Relaxed structures from a DFT study of Be on As's site in As2Se3 (P21/c)

They can include metastable forms and reference structures, such as a clean host or a free molecule. Learned potentials proposed many of the starting structures, and made any amorphous part.

A periodic cell (As23BeSe36, charge -1), relaxed in r2SCAN+rVV10 with forces of up to 0.14 eV/Å left:
60
Lattice="0 9.9959 0 0.1042 0 12.0943 12.9675 0 0.0064" pbc="T T T"
As 3.78 6.751 0.146
As 12.416 6.754 0.149
As 8.121 6.722 0.157
Se 0.109 8.821 1.162
Se 4.449 8.811 1.169
Se 8.763 8.794 1.171
Se 1.923 1.983 1.449
Se 6.221 2.002 1.48
Se 10.604 1.956 1.492
Se 2.26 5.947 1.871
Se 6.596 5.917 1.882
Se 10.925 5.929 1.884
As 6.014 8.048 2.858
As 1.661 8.072 2.861
As 10.317 8.053 2.876
As 0.433 2.916 3.16
As 4.823 3.014 3.207
As 9.217 2.983 3.237
Se 4.193 0.909 4.2
Se 8.576 0.861 4.235
Se 12.818 0.904 4.334
Se 0.27 7.031 4.575
Se 4.611 7.037 4.585
Se 8.892 7.071 4.59
Se 1.999 3.798 4.822
Se 6.398 3.774 4.875
Se 10.628 3.811 4.943
Be 12.019 2.384 5.701
As 7.061 1.713 5.913
As 2.668 1.772 5.907
As 6.016 8.234 6.207
As 10.323 8.242 6.197
As 1.659 8.255 6.186
Se 2.337 6.187 7.206
Se 6.664 6.164 7.229
Se 11.009 6.162 7.205
Se 8.501 2.9 7.515
Se 4.11 3.001 7.494
Se 12.884 3.045 7.581
Se 8.822 9.045 7.942
Se 0.149 9.08 7.906
Se 4.502 9.082 7.92
As 8.235 6.912 8.91
As 12.549 6.942 8.899
As 3.895 6.954 8.89
As 11.409 1.986 9.141
As 2.695 2.018 9.222
As 7.048 1.966 9.239
Se 10.772 4.055 10.246
Se 2.187 4.115 10.298
Se 6.472 4.077 10.258
Se 6.828 7.929 10.628
Se 2.493 7.966 10.618
Se 11.129 7.957 10.614
Se 4.279 1.191 10.885
Se 8.595 1.173 10.928
Se 12.947 1.198 10.867
As 0.631 3.223 11.955
As 4.928 3.218 11.965
As 9.306 3.2 11.99

A periodic cell (As23BeSe36, charge +1), relaxed in r2SCAN+rVV10 with forces of up to 0.15 eV/Å left:
60
Lattice="0 9.9959 0 0.1042 0 12.0943 12.9675 0 0.0064" pbc="T T T"
As 12.388 6.793 0.039
As 4.851 3.45 0.065
As 3.71 6.786 0.089
As 8.073 6.836 0.119
Se 2.129 1.951 0.985
Se 4.403 8.807 1.161
Se 8.709 8.848 1.24
Se 12.97 8.809 1.175
Se 10.565 1.926 1.456
Se 6.208 2.056 1.534
Se 10.799 5.901 1.659
Se 2.193 5.928 1.795
Se 6.554 5.913 1.813
As 10.292 7.94 2.84
As 1.633 8.04 2.803
As 5.94 8.002 2.846
As 0.559 2.605 3.329
As 9.657 3.138 3.31
As 4.918 3.013 3.369
Se 4.351 0.885 4.33
Se 11.729 3.938 4.338
Se 12.883 0.628 4.406
Se 8.893 6.865 4.527
Se 0.319 6.982 4.548
Se 4.558 6.97 4.566
Se 9.556 1.237 4.872
Se 2.055 3.688 4.913
Se 6.651 3.75 4.889
Be 11.67 2.06 5.648
As 2.75 1.67 6.002
As 7.377 1.789 6.019
As 10.32 8.066 6.122
As 1.667 8.223 6.155
As 5.968 8.202 6.168
Se 10.949 6.016 7.174
Se 2.337 6.175 7.21
Se 6.577 6.158 7.246
Se 12.517 2.809 7.52
Se 4.063 2.974 7.637
Se 8.421 3.056 7.791
Se 8.843 8.988 7.841
Se 13.027 9.004 7.82
Se 4.469 9.103 7.889
As 12.522 6.877 8.833
As 8.16 6.933 8.901
As 3.861 6.999 8.899
As 11.149 1.84 9.206
As 2.391 2.161 9.21
As 6.944 1.989 9.398
Se 1.84 4.27 10.158
Se 10.688 3.99 10.298
Se 6.359 4.133 10.336
Se 11.098 7.962 10.509
Se 2.43 8.046 10.591
Se 6.772 8.023 10.588
Se 12.817 1.137 10.855
Se 8.453 1.143 11.056
Se 3.835 1.431 11.224
As 0.452 3.235 11.851
As 9.201 3.209 12.044

A periodic cell (As23BeSe36, net moment 1 μB), relaxed in r2SCAN+rVV10 with forces of up to 0.12 eV/Å left:
60
Lattice="0 9.9959 0 0.1042 0 12.0943 12.9675 0 0.0064" pbc="T T T"
As 3.718 6.785 0.111
As 8.07 6.819 0.137
As 12.385 6.779 0.067
Se 4.383 8.826 1.169
Se 12.967 8.821 1.175
Se 8.719 8.851 1.228
Se 1.952 1.984 1.374
Se 6.198 2.027 1.529
Se 10.612 1.952 1.457
Se 10.826 5.903 1.712
Se 2.195 5.94 1.817
Se 6.54 5.933 1.832
As 5.936 8.031 2.846
As 1.617 8.062 2.81
As 10.287 7.967 2.85
As 0.501 2.795 3.255
As 4.892 3.01 3.321
As 9.514 3.078 3.295
Se 12.855 0.787 4.31
Se 4.279 0.895 4.283
Se 11.356 4.047 4.494
Se 8.86 6.92 4.536
Se 0.28 7.003 4.543
Se 4.558 6.985 4.565
Se 9.486 1.16 4.841
Se 6.608 3.722 4.875
Se 2.033 3.76 4.867
Be 11.569 2.115 5.619
As 2.707 1.738 5.952
As 7.341 1.767 6.024
As 10.307 8.072 6.146
As 1.642 8.231 6.158
As 5.966 8.216 6.161
Se 10.929 6.016 7.21
Se 2.317 6.179 7.208
Se 6.578 6.165 7.229
Se 12.538 2.762 7.494
Se 4.131 2.979 7.523
Se 8.459 3.052 7.732
Se 13.02 8.991 7.843
Se 8.828 8.991 7.863
Se 4.459 9.092 7.876
As 8.153 6.921 8.902
As 12.508 6.861 8.861
As 3.856 6.986 8.893
As 11.235 1.843 9.238
As 2.683 2.027 9.242
As 6.941 2.041 9.367
Se 2.1 4.127 10.247
Se 10.696 3.996 10.273
Se 6.386 4.157 10.363
Se 11.094 7.951 10.536
Se 2.434 8.017 10.593
Se 6.779 8.012 10.599
Se 12.926 1.149 10.876
Se 4.239 1.221 10.945
Se 8.455 1.163 11.025
As 0.579 3.207 11.927
As 9.232 3.207 12.028
As 4.862 3.263 12.06

A periodic cell (As23BeSe36, charge -1), relaxed in r2SCAN+rVV10 with forces of up to 0.12 eV/Å left:
60
Lattice="0 9.9959 0 0.1042 0 12.0943 12.9675 0 0.0064" pbc="T T T"
As 8.128 6.777 0.127
As 12.398 6.767 0.123
As 3.762 6.718 0.153
Se 8.764 8.866 1.116
Se 0.11 8.834 1.168
Se 4.42 8.783 1.174
Se 1.903 1.937 1.537
Se 6.206 1.959 1.472
Se 10.623 1.989 1.51
Se 2.228 5.906 1.862
Se 6.627 5.929 1.852
Se 10.879 5.966 1.861
As 5.997 8.035 2.848
As 10.315 8.101 2.83
As 1.625 8.031 2.859
As 9.123 3.02 3.13
As 0.501 2.972 3.227
As 4.697 2.973 3.151
Se 8.415 0.91 4.091
Se 4.177 0.871 4.231
Se 12.849 0.901 4.304
Se 8.92 7.044 4.546
Se 0.224 6.994 4.573
Se 4.601 7.005 4.567
Se 6.254 3.816 4.815
Se 2.11 3.797 4.856
Se 10.615 3.755 4.869
As 6.935 1.759 5.823
As 11.207 1.696 5.983
As 2.681 1.773 5.971
As 1.627 8.204 6.19
As 5.999 8.199 6.193
As 10.347 8.2 6.17
Se 2.289 6.146 7.236
Se 6.691 6.149 7.227
Se 10.949 6.138 7.235
Se 8.418 2.962 7.365
Se 12.518 2.791 7.627
Se 4.115 2.94 7.577
Se 8.794 9.073 7.849
Se 4.479 9.022 7.905
Se 0.125 9.055 7.901
As 3.865 6.904 8.901
As 12.502 6.939 8.92
As 8.239 6.968 8.908
As 7.327 1.856 9.205
As 2.632 1.968 9.279
Be 11.524 2.41 9.572
Se 6.633 3.921 10.251
Se 2.13 4.074 10.314
Se 9.461 1.332 10.363
Se 11.019 4.367 10.478
Se 2.481 7.938 10.624
Se 6.814 7.978 10.614
Se 11.142 8.037 10.621
Se 4.252 1.136 10.886
Se 12.848 1.223 10.878
As 4.993 3.159 11.9
As 9.477 3.235 11.895
As 0.57 3.16 12.014

A periodic cell (As23BeSe36, charge +1), relaxed in r2SCAN+rVV10 with forces of up to 0.15 eV/Å left:
60
Lattice="0 9.9959 0 0.1042 0 12.0943 12.9675 0 0.0064" pbc="T T T"
As 0.767 3.636 0.114
As 8.226 6.702 0.139
As 3.908 6.834 0.12
As 12.543 6.79 0.126
Se 8.893 8.776 1.122
Se 0.164 8.895 1.092
Se 4.615 8.862 1.167
Se 1.924 2.045 1.541
Se 6.199 2.029 1.514
Se 10.433 1.981 1.554
Se 6.679 5.89 1.85
Se 11.061 5.915 1.86
Se 2.401 6.041 1.861
As 6.149 8.024 2.841
As 10.437 8.021 2.844
As 1.738 8.164 2.801
As 8.945 3.05 3.189
As 4.768 3.077 3.223
As 0.472 2.988 3.305
Se 8.239 0.878 4.052
Se 12.97 0.822 4.229
Se 4.273 0.955 4.322
Se 9.051 6.931 4.54
Se 0.414 7.052 4.528
Se 4.697 7.063 4.55
Se 10.556 3.615 4.881
Se 2.04 3.849 4.94
Se 6.32 3.851 4.911
As 11.067 1.41 5.679
As 6.836 1.677 5.803
As 2.686 1.817 6.011
As 10.516 8.03 6.172
As 1.78 8.24 6.198
As 6.128 8.238 6.169
Se 11.151 5.976 7.241
Se 2.518 6.194 7.205
Se 6.738 6.175 7.207
Se 4.116 3.022 7.616
Se 8.357 3.052 7.553
Se 12.033 2.179 7.706
Se 8.984 8.957 7.844
Se 0.227 8.952 7.924
Se 4.633 9.124 7.884
Be 10.158 2.373 8.783
As 12.696 6.815 8.916
As 8.327 6.89 8.885
As 4.034 7.02 8.896
As 6.931 1.98 9.224
As 2.688 2.103 9.369
Se 6.505 4.065 10.311
Se 11.026 3.826 10.423
Se 2.317 4.275 10.361
Se 8.971 1.144 10.462
Se 6.953 7.913 10.61
Se 11.245 7.902 10.57
Se 2.605 8.037 10.597
Se 4.266 1.214 10.975
Se 12.515 2.063 10.972
As 9.19 3.04 11.991
As 4.918 3.276 12.011

A periodic cell (As23BeSe36, charge +3), relaxed in r2SCAN+rVV10 with forces of up to 0.12 eV/Å left:
60
Lattice="0 9.9959 0 0.1042 0 12.0943 12.9675 0 0.0064" pbc="T T T"
As 0.82 3.617 0.023
As 3.841 6.91 0.139
As 12.403 6.879 0.109
As 8.058 6.697 0.204
Se 12.963 8.972 1.099
Se 8.723 8.763 1.21
Se 4.505 8.938 1.229
Se 10.55 1.962 1.528
Se 6.364 2.132 1.481
Se 2.12 2.196 1.503
Se 10.984 5.925 1.85
Se 2.261 6.088 1.807
Se 6.498 5.928 1.92
As 1.657 8.24 2.694
As 10.306 7.996 2.867
As 5.98 8.069 2.915
As 4.976 3.173 3.228
As 9.124 3.026 3.255
As 0.668 3.101 3.278
Se 8.318 0.856 4.01
Se 0.335 0.859 4.115
Se 4.404 1.048 4.286
Se 0.367 7.144 4.498
Se 8.944 6.85 4.565
Se 4.503 7.076 4.617
Se 6.554 3.851 4.933
Se 10.793 3.387 5.023
Se 2.191 3.96 4.95
As 11.218 1.049 5.335
As 6.957 1.65 5.817
As 2.866 1.926 6.003
As 1.872 8.283 5.964
As 10.321 7.995 6.185
As 6.011 8.232 6.194
Se 11.051 6.027 7.326
Se 6.548 6.17 7.276
Se 2.177 6.397 7.344
Se 8.556 2.889 7.568
Se 4.283 3.155 7.589
Se 12.047 1.301 7.687
Se 8.776 8.948 7.828
Se 4.553 9.207 7.895
Se 0.311 9.202 7.974
Be 10.083 1.84 8.883
As 8.152 6.885 8.932
As 3.906 7.142 8.935
As 12.403 7.043 9.009
As 6.943 1.973 9.213
As 2.866 2.175 9.324
Se 11.173 3.468 10.182
Se 6.658 4.101 10.261
Se 2.374 4.324 10.306
Se 8.839 1.008 10.602
Se 10.965 8.031 10.645
Se 6.794 7.921 10.663
Se 2.548 8.165 10.658
Se 4.416 1.301 10.965
Se 12.713 1.855 10.967
As 9.338 3.022 11.933
As 5.065 3.382 11.984

A periodic cell (As23BeSe36, atomic moments summing to 0.7 μB), relaxed in r2SCAN+rVV10 with forces of up to 0.14 eV/Å left:
60
Lattice="0 9.9959 0 0.1042 0 12.0943 12.9675 0 0.0064" pbc="T T T"
As 3.727 6.736 0.141
As 8.097 6.783 0.122
As 12.379 6.798 0.115
Se 8.722 8.857 1.145
Se 4.39 8.783 1.186
Se 0.042 8.863 1.166
Se 1.877 1.948 1.508
Se 6.269 1.943 1.467
Se 10.671 1.987 1.527
Se 2.165 5.941 1.838
Se 6.585 5.918 1.836
Se 10.862 5.965 1.843
As 1.599 8.063 2.844
As 10.292 8.083 2.835
As 5.964 8.014 2.853
As 4.777 2.967 3.139
As 0.502 2.985 3.235
As 9.177 2.99 3.173
Se 8.471 0.875 4.105
Se 4.214 0.869 4.208
Se 12.881 0.893 4.311
Se 0.208 7.008 4.56
Se 4.561 6.983 4.567
Se 8.911 7 4.554
Se 2.133 3.797 4.846
Se 6.335 3.792 4.804
Se 10.647 3.732 4.946
As 6.978 1.73 5.833
As 11.198 1.611 5.961
As 2.755 1.782 5.953
As 1.623 8.197 6.181
As 5.965 8.18 6.182
As 10.331 8.164 6.168
Se 2.249 6.142 7.244
Se 6.656 6.142 7.236
Se 10.947 6.131 7.278
Se 8.449 2.95 7.374
Se 4.211 2.974 7.535
Se 12.469 2.671 7.727
Se 8.777 9.067 7.837
Se 4.45 9.025 7.891
Se 0.122 9.079 7.889
As 3.832 6.916 8.898
As 8.205 6.974 8.906
As 12.498 6.985 8.935
As 7.318 1.879 9.21
As 2.789 1.97 9.249
Be 11.322 2.449 9.611
Se 6.684 3.957 10.259
Se 2.194 4.062 10.3
Se 9.414 1.315 10.423
Se 10.939 4.398 10.495
Se 2.461 7.973 10.617
Se 6.79 7.993 10.614
Se 11.106 8.063 10.622
Se 12.893 1.28 10.709
Se 4.344 1.137 10.891
As 5.057 3.169 11.911
As 0.61 3.197 11.964
As 9.455 3.235 11.952

A periodic cell (As23BeSe36, charge +2, atomic moments summing to 0.7 μB), relaxed in r2SCAN+rVV10 with forces of up to 0.14 eV/Å left:
60
Lattice="0 9.9959 0 0.1042 0 12.0943 12.9675 0 0.0064" pbc="T T T"
As 0.748 3.62 0.076
As 3.892 6.843 0.133
As 12.536 6.801 0.125
As 8.223 6.692 0.166
Se 8.884 8.776 1.136
Se 0.151 8.902 1.091
Se 4.601 8.87 1.18
Se 10.428 2.006 1.535
Se 1.947 2.082 1.526
Se 6.22 2.067 1.492
Se 6.672 5.905 1.88
Se 11.073 5.929 1.878
Se 2.365 6.055 1.863
As 10.459 8.046 2.834
As 1.74 8.191 2.793
As 6.125 8.038 2.861
As 4.796 3.112 3.21
As 8.944 3.055 3.197
As 0.49 3.018 3.286
Se 8.226 0.879 4.021
Se 0.056 0.826 4.174
Se 4.291 0.986 4.299
Se 0.393 7.091 4.531
Se 9.077 6.978 4.565
Se 4.668 7.076 4.566
Se 10.565 3.573 4.934
Se 2.029 3.873 4.946
Se 6.347 3.861 4.91
As 11.042 1.295 5.525
As 6.824 1.673 5.792
As 2.719 1.845 6.002
As 10.516 8.052 6.211
As 6.104 8.243 6.184
As 1.795 8.266 6.156
Se 2.465 6.234 7.222
Se 6.714 6.179 7.218
Se 11.189 6 7.264
Se 8.36 3.022 7.55
Se 4.136 3.067 7.6
Se 11.952 1.843 7.674
Se 8.967 8.944 7.872
Se 4.617 9.147 7.898
Se 0.283 9.003 7.97
Be 10.068 2.213 8.795
As 8.304 6.866 8.902
As 4.016 7.044 8.905
As 12.659 6.867 8.963
As 6.878 1.986 9.214
As 2.715 2.117 9.349
Se 11.042 3.735 10.327
Se 6.502 4.082 10.291
Se 2.295 4.282 10.334
Se 8.894 1.116 10.497
Se 6.937 7.889 10.629
Se 11.198 7.928 10.597
Se 2.6 8.055 10.615
Se 4.284 1.238 10.967
Se 12.525 1.995 10.958
As 9.198 3.063 11.957
As 4.921 3.312 11.999

A periodic cell (As23BeSe36, charge +3), relaxed in r2SCAN+rVV10:
60
Lattice="0 9.9959 0 0.1042 0 12.0943 12.9675 0 0.0064" pbc="T T T"
As 3.708 6.824 0.066
As 8.041 6.817 0.109
As 12.453 6.999 0.087
Se 4.359 8.824 1.192
Se 8.651 8.832 1.238
Se 12.94 9.027 1.203
Se 2.023 2.115 1.478
Se 6.377 2.059 1.489
Se 10.734 2.226 1.458
Se 2.016 6.017 1.674
Se 10.951 6.004 1.735
Se 6.509 5.913 1.78
As 10.267 8.034 2.845
As 1.626 8.119 2.784
As 5.898 7.985 2.854
As 9.338 3.32 3.13
As 0.58 3.111 3.212
As 4.945 3.067 3.185
Se 12.882 0.926 4.09
Se 4.35 0.944 4.174
Se 8.971 1.074 4.174
Se 4.502 6.923 4.543
Se 8.924 6.918 4.55
Se 0.251 7.072 4.503
Se 6.584 3.829 4.821
Se 2.139 3.814 4.911
Se 10.861 3.884 4.924
As 11.079 1.552 5.538
As 2.856 1.764 5.912
As 7.184 1.796 5.878
As 5.942 8.147 6.118
As 10.304 8.167 6.129
As 1.699 8.268 6.074
Se 6.561 6.131 7.246
Se 2.131 6.241 7.269
Se 11.076 6.222 7.281
Se 4.307 2.965 7.495
Se 8.586 2.966 7.49
Se 0.145 9.287 7.699
Se 8.74 9.047 7.788
Se 4.448 9.078 7.807
As 12.624 7.234 8.83
As 3.812 7.01 8.863
As 8.134 6.965 8.87
Se 11.765 2.089 9.035
As 2.941 1.927 9.221
As 7.231 1.897 9.185
Se 10.935 4.049 10.067
Se 2.214 4.029 10.198
Se 6.715 4.003 10.212
Be 10.89 0.464 10.432
Se 10.975 8.217 10.488
Se 6.761 8.026 10.583
Se 2.49 8.125 10.573
Se 0.094 1.125 10.878
Se 4.473 1.182 10.919
Se 8.844 1.167 11.012
As 5.131 3.254 11.92
As 9.427 3.328 11.879
As 0.744 3.296 11.962

A periodic cell (As23BeSe36, charge +1), relaxed in r2SCAN+rVV10 with forces of up to 0.15 eV/Å left:
60
Lattice="0 9.9959 0 0.1042 0 12.0943 12.9675 0 0.0064" pbc="T T T"
As 3.764 6.821 0.114
As 8.112 6.81 0.107
As 12.388 6.807 0.142
Se 8.777 8.839 1.163
Se 4.4 8.854 1.192
Se 0.044 8.782 1.282
Se 6.315 2.068 1.421
Se 1.915 1.842 1.511
Se 10.614 1.983 1.57
Se 2.268 5.916 1.82
Se 10.862 5.904 1.838
Se 6.571 5.953 1.809
As 5.985 8.051 2.836
As 1.667 7.985 2.891
As 10.302 8.011 2.873
As 0.39 2.866 3.211
As 4.953 3.083 3.191
As 9.134 3.061 3.204
Se 8.434 0.898 4.081
Se 12.871 0.77 4.283
Se 4.512 0.958 4.309
Se 0.277 6.936 4.588
Se 4.603 7.015 4.562
Se 8.901 6.954 4.572
Se 2.086 3.732 4.74
Se 10.7 3.682 4.932
Se 6.497 3.88 4.878
As 7.015 1.722 5.824
As 11.179 1.516 5.894
As 2.793 1.764 5.899
As 10.358 8.13 6.161
As 1.654 8.213 6.171
As 5.999 8.228 6.174
Se 2.346 6.173 7.198
Se 10.992 6.11 7.275
Se 6.652 6.206 7.265
Se 4.14 2.993 7.524
Se 8.591 3.085 7.568
Se 12.356 2.466 7.742
Se 8.838 9.086 7.83
Se 0.14 9.043 7.892
Se 4.481 9.101 7.875
Be 10.545 2.593 8.894
As 3.875 6.997 8.887
As 8.227 7.026 8.914
As 12.557 6.951 8.928
As 2.711 2.043 9.279
As 7.25 1.978 9.257
Se 2.11 4.263 10.061
Se 6.704 4.07 10.287
Se 11.159 4.191 10.433
Se 9.353 1.29 10.462
Se 2.47 8.045 10.6
Se 6.834 8.069 10.615
Se 11.181 8.07 10.622
Se 4.34 1.284 10.9
As 0.392 3.779 11.666
Se 0.604 1.397 11.767
As 5.043 3.325 11.925
As 9.502 3.192 11.984

A periodic cell (As23BeSe36, charge +1), relaxed in r2SCAN+rVV10:
60
Lattice="0 9.9959 0 0.1042 0 12.0943 12.9675 0 0.0064" pbc="T T T"
As 8.085 6.73 0.194
As 3.775 6.81 0.203
As 12.5 6.755 0.286
Se 0.088 8.897 1.145
Se 8.733 8.8 1.207
Se 4.458 8.863 1.233
Se 6.337 2.066 1.436
Se 10.687 2.081 1.484
Se 2.008 2.182 1.482
Se 6.563 5.932 1.925
Se 2.226 6.022 1.928
Se 10.963 5.949 1.999
As 1.659 8.187 2.842
As 5.973 8.049 2.927
As 10.324 8.09 2.904
As 4.894 3.123 3.134
As 9.213 3.112 3.177
As 0.602 3.169 3.222
Se 0.061 0.947 4.039
Se 8.451 0.949 3.962
Se 4.253 1.011 4.131
Se 4.522 7.052 4.632
Se 0.236 7.268 4.594
Se 8.971 7.029 4.65
Se 6.445 3.849 4.835
Se 2.149 3.943 4.929
Se 10.772 3.645 4.97
As 11.184 1.365 5.57
As 7.005 1.724 5.777
As 2.845 1.887 5.921
As 1.637 8.592 6.123
As 5.963 8.213 6.236
As 10.374 8.177 6.3
Se 8.536 2.826 7.347
Se 10.919 6.032 7.282
Se 6.598 6.157 7.281
Se 1.814 6.607 7.447
Se 4.286 3.035 7.533
Se 12.54 1.751 7.627
Se 8.79 9.021 7.946
Se 4.459 9.106 7.937
Se 0.136 9.394 7.899
As 3.71 7.036 8.923
As 8.165 6.91 8.952
As 7.345 1.814 9.171
As 2.833 2.022 9.233
As 12.156 6.096 9.349
Be 11.435 2.079 9.632
Se 10.629 4.112 9.928
Se 6.763 3.926 10.177
Se 2.251 4.132 10.232
Se 9.382 1.184 10.52
Se 11.113 7.776 10.688
Se 6.777 7.926 10.679
Se 2.469 8.053 10.731
Se 4.36 1.209 10.915
Se 12.965 1.262 10.92
As 9.394 3.161 11.937
As 0.677 3.286 11.925
As 5.11 3.265 11.859

A periodic cell (As23BeSe36, charge -1), relaxed in r2SCAN+rVV10 with forces of up to 0.14 eV/Å left:
60
Lattice="0 9.9959 0 0.1042 0 12.0943 12.9675 0 0.0064" pbc="T T T"
As 3.726 6.707 0.145
As 8.083 6.71 0.148
As 12.346 6.729 0.126
Se 0.045 8.795 1.156
Se 4.389 8.758 1.186
Se 8.705 8.781 1.177
Se 6.316 1.935 1.44
Se 1.961 1.919 1.489
Se 10.679 1.961 1.455
Se 2.18 5.9 1.852
Se 6.556 5.88 1.867
Se 10.852 5.903 1.872
As 1.584 8.023 2.851
As 5.956 7.995 2.866
As 10.268 8.023 2.867
As 0.61 2.989 3.2
As 4.89 2.951 3.164
As 9.248 2.962 3.169
Se 4.311 0.86 4.221
Se 8.623 0.859 4.191
Se 12.98 0.906 4.275
Se 0.206 6.994 4.586
Se 4.556 6.985 4.591
Se 8.875 6.99 4.587
Se 2.26 3.818 4.776
Se 6.462 3.761 4.825
Se 10.759 3.745 4.879
As 7.111 1.729 5.904
As 2.779 1.792 5.919
As 11.46 1.745 6.024
As 1.602 8.207 6.207
As 5.971 8.181 6.204
As 10.272 8.204 6.2
Se 2.272 6.145 7.236
Se 6.625 6.118 7.235
Se 10.915 6.141 7.237
Se 8.541 2.919 7.503
Se 4.192 2.968 7.541
Se 12.91 3.01 7.463
Se 0.101 9.049 7.922
Se 4.459 9.027 7.917
Se 8.753 9.04 7.914
As 3.844 6.904 8.904
As 8.192 6.906 8.908
As 12.451 6.923 8.931
As 2.743 1.947 9.241
As 7.178 1.909 9.254
Be 12.073 2.63 9.418
Se 6.534 4.021 10.238
Se 10.837 4.195 10.235
Se 2.176 4.041 10.293
Se 2.451 7.936 10.625
Se 6.777 7.91 10.631
Se 11.071 7.991 10.634
Se 8.84 1.174 10.83
Se 12.896 1.197 10.778
Se 4.325 1.136 10.897
As 5.016 3.166 11.949
As 9.426 3.228 11.923
As 0.616 3.108 11.986

A periodic cell (As23BeSe36, charge -1), relaxed in r2SCAN+rVV10 with forces of up to 0.11 eV/Å left:
60
Lattice="0 9.9959 0 0.1042 0 12.0943 12.9675 0 0.0064" pbc="T T T"
As 8.101 6.774 0.122
As 12.373 6.775 0.124
As 3.721 6.723 0.151
Se 8.72 8.863 1.121
Se 0.073 8.844 1.173
Se 4.393 8.78 1.177
Se 1.929 1.948 1.537
Se 6.242 1.945 1.465
Se 10.661 1.985 1.507
Se 6.592 5.913 1.838
Se 2.189 5.911 1.86
Se 10.853 5.96 1.857
As 5.97 8.018 2.844
As 10.277 8.093 2.826
As 1.589 8.038 2.86
As 4.744 2.966 3.147
As 9.156 3.008 3.129
As 0.535 2.979 3.236
Se 8.454 0.897 4.093
Se 4.206 0.872 4.232
Se 12.884 0.902 4.304
Se 8.892 7.032 4.547
Se 0.191 6.998 4.573
Se 4.568 6.995 4.564
Se 6.305 3.801 4.809
Se 2.155 3.803 4.853
Se 10.642 3.756 4.868
As 6.975 1.746 5.826
As 11.238 1.697 5.983
As 2.71 1.778 5.972
As 1.589 8.212 6.191
As 5.968 8.19 6.186
As 10.32 8.196 6.165
Se 6.66 6.145 7.23
Se 10.921 6.138 7.24
Se 2.243 6.152 7.24
Se 8.455 2.96 7.361
Se 12.545 2.775 7.638
Se 4.147 2.952 7.575
Se 8.769 9.073 7.844
Se 4.449 9.025 7.895
Se 0.084 9.061 7.903
As 3.822 6.912 8.898
As 12.472 6.942 8.924
As 8.211 6.969 8.903
As 7.365 1.862 9.207
As 2.675 1.982 9.281
Be 11.534 2.41 9.582
Se 6.67 3.925 10.255
Se 2.163 4.085 10.319
Se 9.489 1.322 10.374
Se 11.021 4.37 10.475
Se 2.449 7.957 10.625
Se 6.786 7.974 10.612
Se 11.11 8.038 10.624
Se 4.298 1.139 10.88
Se 12.878 1.241 10.879
As 5.027 3.16 11.902
As 9.495 3.229 11.904
As 0.6 3.172 12.018

A periodic cell (As23BeSe36, charge +3), relaxed in r2SCAN+rVV10 with forces of up to 0.13 eV/Å left:
60
Lattice="0 9.9959 0 0.1042 0 12.0943 12.9675 0 0.0064" pbc="T T T"
As 0.799 3.622 0.022
As 3.848 6.91 0.128
As 12.4 6.892 0.098
As 8.064 6.691 0.205
Se 12.96 8.982 1.097
Se 8.722 8.758 1.213
Se 4.52 8.937 1.218
Se 10.528 1.956 1.529
Se 6.337 2.127 1.484
Se 2.101 2.203 1.503
Se 10.991 5.922 1.839
Se 2.263 6.1 1.792
Se 6.499 5.915 1.915
As 1.663 8.251 2.68
As 10.309 7.987 2.864
As 5.985 8.059 2.907
As 4.952 3.168 3.231
As 9.1 3.022 3.254
As 0.649 3.104 3.28
Se 8.299 0.852 4.016
Se 0.327 0.864 4.123
Se 4.376 1.046 4.289
Se 0.392 7.144 4.489
Se 8.956 6.832 4.562
Se 4.498 7.069 4.616
Se 6.534 3.844 4.934
Se 10.77 3.39 5.02
Se 2.174 3.962 4.951
As 11.204 1.054 5.33
As 6.94 1.648 5.824
As 1.927 8.255 5.939
As 2.842 1.928 6.008
As 10.332 7.991 6.174
As 6.019 8.224 6.192
Se 11.085 6.042 7.329
Se 6.55 6.16 7.274
Se 2.197 6.386 7.337
Se 8.538 2.885 7.573
Se 4.264 3.155 7.593
Se 12.025 1.31 7.684
Se 8.782 8.937 7.817
Se 4.561 9.205 7.889
Se 0.323 9.249 7.967
Be 10.061 1.836 8.893
As 8.162 6.876 8.924
As 3.917 7.141 8.934
As 12.424 7.107 8.998
As 6.919 1.977 9.217
As 2.838 2.179 9.321
Se 11.149 3.462 10.19
Se 6.636 4.105 10.265
Se 2.349 4.328 10.302
Se 8.81 1.002 10.608
Se 10.963 8.054 10.643
Se 6.808 7.911 10.657
Se 2.556 8.171 10.651
Se 4.386 1.306 10.965
Se 12.696 1.855 10.972
As 9.313 3.016 11.937
As 5.043 3.382 11.987
